formula	space group	system	theory	remark	result	experiment
wurtzite gallium(III) phosphide	-	(10-10)-plane biaxial strain: -2%	HSE06@PBE	-	calculated band gap 1.84 eV	GaP (P63mc): band gap 2.19 eV (nanostructure, film, 10 K, photoluminescence excitation)
NaLiV2O6	C2/c	(001)-plane biaxial strain: -1%	GGA-PBEsol	-	longest distance from V to its first shell of neighbours 1.792 Å; strain normal to the (001) plane 0.452 %	-
NaNbS2	P63/mmc	(0001)-plane biaxial strain: -1.5%	PET-MAD-S 1.6 (machine-learned potential)	-	energy relative to the unstrained cell 5.267 meV/atom; mean in-plane stress, positive in tension -3.174 GPa	-
Ge3Si5	Pmm2	+3% biaxial strain in the (001) plane	r²SCAN	doubtful	energy relative to the unstrained cell 18.94 meV/atom	-
SnSe	P42/mmc	-	r²SCAN	-	elastic constant C13 29.51 GPa; elastic constant C33 135.1 GPa; elastic constant C44 4.00 GPa; Poisson's ratio (Hill average) 0.405; longitudinal speed of sound in a polycrystal 2.841 km/s; transverse speed of sound in a polycrystal 1.135 km/s	SnSe (Pnma): longitudinal speed of sound 2730 m/s (ultrasonic pulse echo), transverse speed of sound 1250 m/s (ultrasonic pulse echo); SnSe (α, Pnma): Poisson's ratio 0.22
Sc2InAlO6	R3	-2% biaxial strain in the (0001) plane	mBJ	-	electron effective mass 2.62 electron masses	-
TaMoS2Se2	P3m1	-	DFT-LDA	-	formation energy -0.99 eV per atom	-
ordered Mg0.25Zn0.75Te	I-42m	ε = +1.6% along [110], all other strain components zero	PET-MAD-S 1.6 (machine-learned potential)	-	energy relative to the unstrained cell 1.791 meV/atom; uniaxial stress, positive in tension 1.176 GPa	-
TiVSi4	F222	-	SCAN	-	density of states within about 0.2 eV of the Fermi level 0.308 states/eV per atom	-
ordered NbAs0.25P0.75	C2	(001)-plane biaxial strain: +0.8%	revTPSS	-	density of states within about 0.2 eV of the Fermi level 0.132 states/eV per atom	-
SnGeSi2O8	P3m1	-	GGA-PBE	-	electron effective mass 0.68 electron masses	-
Sn3Si7	I-4m2	-0.75% uniaxial strain along [001]	r²SCAN	-	lattice constant a 4.066 Å; lattice constant c 28.93 Å; density 3.839 g/cm³; mean distance to the nearest neighbour 2.467 Å; shortest distance from Si to its first shell of neighbours 2.401 Å; longest distance from Si to its first shell of neighbours 2.557 Å	-
Au3Cu3Sn2	P-6m2	(0001)-plane biaxial strain: +1%	PET-OMat-S (machine-learned potential)	-	volume 17.6 Å³ per atom	-
ordered Mg0.25Zn0.75O	P3m1	+0.8% [1-100] uniaxial strain	WC	-	electron effective mass 0.21 electron masses	-
VAsBr	-	free-standing 2D crystal	GGA-PBE	doubtful: the smearing may have much effect on the result	magnetic moment 0.30 μB per atom	-
Zn4GeSiO8	P3m1	-	r²SCAN+rVV10	-	calculated band gap 2.54 eV	-
SnSi4CGe4	R3m	at a pressure of 4 GPa	GFN1-xTB (tight binding)	-	density of states within about 0.2 eV of the Fermi level 0.142 states/eV per atom	-
ordered Zr0.25Hf0.75O2	Pmmm	-	GGA-PBEsol	-	formation energy -3.60 eV per atom	-
Ca2HfTeO6	C2/m	-	GGA-PBE	-	density 5.818 g/cm³; mean distance to the nearest neighbour 2.146 Å; lattice constant a 9.962 Å; lattice constant b 5.845 Å; lattice constant c 5.749 Å; β of the conventional cell 124.7 °	-
KNaNiF4	Fmm2	(001)-plane biaxial strain: -1%	r²SCAN	-	lattice constant a 5.517 Å; lattice constant b 5.521 Å; lattice constant c 12.48 Å; density 3.438 g/cm³; mean distance to the nearest neighbour 2.106 Å; shortest distance from K to its first shell of neighbours 2.449 Å	-
TiNbRu2	P4/mmm	-2.25% [110] uniaxial strain	GGA-PBEsol	-	mean transverse strain 0.826 %	-
CaB2PtO6	R-3	(10-10)-plane biaxial strain: +1.5%	SCAN	-	volume 10.8 Å³ per atom	-
GeSi3C3Sn	Pmm2	-	PBE+D3(BJ)	-	density of states within about 0.2 eV of the Fermi level 0.157 states/eV per atom	-
Eu3In2O5F2	I4/mmm	fixed Ba3In2O5F2 cell	GGA-PBEsol	-	magnetic moment 1.72 μB per atom	-
WZrS4	P-6m2	-	PBE+D3(BJ)	-	shear modulus (Hill average) 25.54 GPa; Young's modulus (Hill average) 66.13 GPa; elastic constant C11 167.6 GPa; elastic constant C12 71.99 GPa; elastic constant C13 9.14 GPa; elastic constant C33 59.05 GPa	-
ordered Ga0.5Al0.5Sb	Cm	-1.6% [001] uniaxial strain	DFT-LDA	-	volume 28.1 Å³ per atom	-
HfZrIn6	I4mm	-	GGA-PBE	-	calculated band gap 0.00 eV	-
ordered Si0.5Ge0.25Sn0.25	P3m1	at a pressure of 2 GPa	GGA-PBE	without LO-TO splitting	highest zone-center phonon 454 cm⁻¹	-
SrNbO3	Pm-3m	at 10 GPa	PET-OMat-S (machine-learned potential)	-	volume 13.0 Å³ per atom	SrNbO3 (Pnma) at ambient pressure: volume 13.07 Å³/atom (diffraction)
B2NP	Pmm2	-	GFN1-xTB (tight binding)	doubtful	volume 11.8 Å³ per atom	-
PbMnCl2I2	-	free-standing 2D crystal, ε_biax = +1.2% in plane	revPBE	-	calculated band gap 2.04 eV	-
Li2Zn2GaSb	Pm	-3.6% biaxial strain in the (001) plane, other dimensions held	r²SCAN+rVV10	-	density of states within about 0.4 eV of the Fermi level 0.135 states/eV per atom	-